{"formula": "VW6MnZn8Al16", "sg": "Pm", "xc": "r2SCAN+rVV10", "shear elastic modulus [GPa]": 108, "Young's modulus of elasticity [GPa]": 263}
{"formula": "rhombohedral FeAlO3 (iron aluminum oxide)", "sg": "R-3, #148", "xc": "r2SCAN+U", "V/N [Å3/atom]": 9.4, "observed": "FeAlO3 (Pna21): volume 9.82 Å³/atom (30 K, diffraction)"}
{"formula": "Y5Ge4Se14", "sg": "P-1", "case": "(001) surface", "xc": "r2SCAN+rVV10", "WF [eV]": 6.47}
{"formula": "triclinic CuPt7Sn8Te8 (copper platinum tin telluride)", "sg": "P1, #1", "xc": "r2SCAN+rVV10", "volumetric mass density [g/cm3]": 10.00, "ΔE vs. competing phases [meV/atom]": 43, "cohesive energy (E_coh) [eV/atom]": 4.43, "N(EF) [per eV per atom]": 0.21}
{"formula": "Li2GdSiN3", "sg": "C2/m", "xc": "hybrid DFT (HSE06)", "calculated band gap [eV]": 3.30}
{"formula": "monoclinic AgGePH3Br3", "sg": "Pc, #7", "xc": "hybrid DFT (HSE06)", "calculated minimum direct energy gap [eV]": 3.56, "volumetric mass density [g/cm3]": 3.20, "ΔE vs. competing phases [meV/atom]": -27}
{"formula": "orthorhombic Sc2Nb5Ga3Al20 intermetallic", "sg": "Cmmm, #65", "xc": "DFT (r2SCAN)", "bulk modulus B0 [GPa]": 118}
{"formula": "BaZrSb2", "sg": "I-42d", "case": "(112) surface", "xc": "r2SCAN+rVV10", "surface formation energy [J/m^2]": 0.53}
{"formula": "LiMgPdSn-type CoFeMnSi", "xc": "DFT (r2SCAN)", "volumetric mass density [g/cm3]": 7.64, "ΔE vs. competing phases [meV/atom]": 71, "cohesive energy (E_coh) [eV/atom]": 4.62, "N(EF) [per eV per atom]": 0.31}
{"formula": "triclinic N8H32ClO32I7", "sg": "P1, #1", "xc": "HSE06+D3", "calculated energy gap including spin-orbit interaction [eV]": 4.17, "volumetric mass density [g/cm3]": 2.98, "ΔE vs. competing phases [meV/atom]": 352}
{"formula": "monoclinic Ta3GeSi5", "sg": "C2, #5", "xc": "DFT (r2SCAN)", "mean E_vac for a set of vacancies [eV]": 1.66}
{"formula": "orthorhombic K2SnO2 (potassium tin oxide)", "sg": "P212121, #19", "xc": "DFT (r2SCAN)", "volumetric mass density [g/cm3]": 3.50, "ΔE vs. competing phases [meV/atom]": -12, "cohesive energy (E_coh) [eV/atom]": 3.69}